First-principles data

When rock-salt BaO (external pressure of 6 GPa) is calculated with PBEsol, the cell volume per atom is 19.4 Å3/atom.

In experiments on CaSb2Zn2 (P-3m1) at ambient pressure, the volume is 25.50 Å³/atom (diffraction). We ran r2SCAN on CaSb2Zn2 (P-3m1) (external pressure of 6 GPa) and found that its cell volume per atom is 23.2 Å3/atom.

Experiment gives AsCu2 (P4/nmm) a volume of 14.21 Å³/atom (diffraction). We ran PET-OMAD-S (machine-learned potential) on AsCu2 (P4/nmm) and found that its cell volume per atom is 13.7 Å3/atom.

Experiment gives LiF (Fm-3m) at ambient pressure a volume of 8.17 Å³/atom (diffraction). When LiF (Fm-3m) (at 6 GPa) is calculated with PET-OMAD-S (machine-learned potential), the cell volume per atom is 7.5 Å3/atom.

We ran LDA on full-Heusler InNi2Zr and found that its cell volume per atom is 14.7 Å3/atom.

We ran PBEsol on luzonite AlAs4Ga3 and found that its cell volume per atom is 22.7 Å3/atom.

In experiments on GaRu (Pm-3m), the volume is 13.64 Å³/atom (diffraction). When CsCl-type GaRu is calculated with PBEsol, the cell volume per atom is 13.4 Å3/atom.

Experiment gives Mg (P63/mmc) a volume of 23.24 Å³/atom (diffraction). We ran PBE on hcp Mg (P6_3/mmc) and found that its cell volume per atom is 22.9 Å3/atom.